Calculated properties

Within revTPSS, rock-salt nickelous oxide ((001)-plane biaxial strain: +0.8%) (remark: not the ground state) is found to have a volume of 9 Å³ per atom. Experimentally, unstrained NiO (Fm-3m) has a volume of 9.12 Å³/atom (diffraction).
Zr3Au3Zn3Al2Ga in P-1, #2 was studied in r2SCAN, where its volume equals 17 Å³ per atom.
Hf3Nb3Pt2 in Pmm2 (-3% uniaxial strain along [010]) was studied in r²SCAN+SOC, where its volume equals 18 Å³ per atom.
Within rVV10, Rh5Co in P-3m1 (-0.5% biaxial strain in the (0001) plane) is found to have a volume of 14 Å³ per atom.
Within r²SCAN+D3(BJ)-ATM, C4H6N4O3S2 in P-1 is found to have a volume of 11 Å³ per atom. Experiment gives it a volume of 10.81 Å³/atom (100 K, diffraction).
Within r²SCAN+rVV10, MoZrSeTe3 in P3m1, #156 is found to have a volume of 27 Å³ per atom.
YMn3Ga9 in C2/m, #12 (ε_[001] = +1.5%, uniaxial) was studied in PET-OMat-S (machine-learned potential), where its volume equals 16 Å³ per atom.
Within HISS, GaIn3AlN5 in R3m is found to have a volume of 13 Å³ per atom.
molybdenum(IV) selenide (MoSe2) in P-6m2, #187 (pressure: 2 GPa) was studied in rev-vdW-DF2, where its volume equals 20 Å³ per atom.
Within PET-OMAD-S (machine-learned potential), RbAlP in C2/m, #12 (ε_[010] = +1.6%, uniaxial) is found to have a volume of 25 Å³ per atom.
Mg3WO6 in R3, #146 was studied in optB88-vdW, where its volume equals 11 Å³ per atom.
BaCa5O6 in C2/m, #12 ((001)-plane biaxial strain: +1.5%) was studied in rigid-ion Morse (force field), where its volume equals 15 Å³ per atom.
C3Si in Pmma, #51 was studied in SevenNet-l3i5 (machine-learned potential) (remark: doubtful: it relaxed to a cell whose proportions differ from the given one's by over 8%), where its volume equals 8 Å³ per atom.
B2 rhodium aluminide ((001)-plane biaxial strain: -1.5%) was studied in LAK, where its volume equals 13 Å³ per atom.
Within LDA, tetragonal CHN (pressure: 1 GPa) is found to have a volume of 10 Å³ per atom.
Within rVV10, C6Al2Cl10N2S4 in P-1, #2 (pressure: 1.5 GPa) is found to have a volume of 20 Å³ per atom. Measurements on C6Al2Cl10N2S4 (P-1) at ambient pressure find a volume of 22.63 Å³/atom (293 K, diffraction).
Within r2SCAN, CrIr7 in Fm-3m, #225 ((111)-plane biaxial strain: +3%) is found to have a volume of 15 Å³ per atom.
Within r²SCAN+rVV10, PtGe4 in P3121, #152 is found to have a volume of 18 Å³ per atom.
Within SevenNet-0 (machine-learned potential), Li3MgCr2Pd18 in I4mm, #107 (remark: not the ground state) is found to have a volume of 15 Å³ per atom.
Within r2SCAN, Sc2Au2Zn3 in C2/m, #12 ((100)-plane biaxial strain: +1.2%) is found to have a volume of 18 Å³ per atom.
Within PET-OMat-S (machine-learned potential), In2Hf3N4 in P-3m1, #164 is found to have a volume of 14 Å³ per atom.
AuIn2 in I4/mcm was studied in TM, where its volume equals 22 Å³ per atom. In the lab, AuIn2 (Fm-3m) shows a volume of 22.91 Å³/atom (diffraction).
Within PBEsol, VBBiO in P4/nmm, #129 is found to have a volume of 15 Å³ per atom.
Within PET-OMAD-S+D3(BJ) (machine-learned potential), Ga2TeSe in P-3m1 is found to have a volume of 25 Å³ per atom.
Within PBEsol, Cu2ZnGeTe4 in I-4 is found to have a volume of 27 Å³ per atom.
In6TaVO8 in Pmm2, #25 ((001)-plane biaxial strain: +0.8%) was studied in r2SCAN, where its volume equals 19 Å³ per atom.
CClN in I4mm (at 6 GPa) was studied in LDA, where its volume equals 16 Å³ per atom. When CClN (Pmmn) at ambient pressure is measured, the volume is 21.63 Å³/atom (diffraction).
Within PET-OMAD-S (machine-learned potential), strontium metatantalate (SrTa2O6) in P4/mmm, #123 is found to have a volume of 14 Å³ per atom. In experiments on SrTa2O6 (Pnma), the volume is 13.12 Å³/atom (diffraction).
NbLi7 in Fm-3m, #225 was studied in r2SCAN, where its volume equals 19 Å³ per atom.
Co5Pd in P-3m1, #164 was studied in PBEsol, where its volume equals 11 Å³ per atom.
Cu2ZnSiS2Se2 in Fmm2, #42 (pressure: 8 GPa) was studied in PET-OMAD-S (machine-learned potential), where its volume equals 18 Å³ per atom.
Ni2Co3Pd2 in C2/m, #12 was studied in PBEsol, where its volume equals 12 Å³ per atom.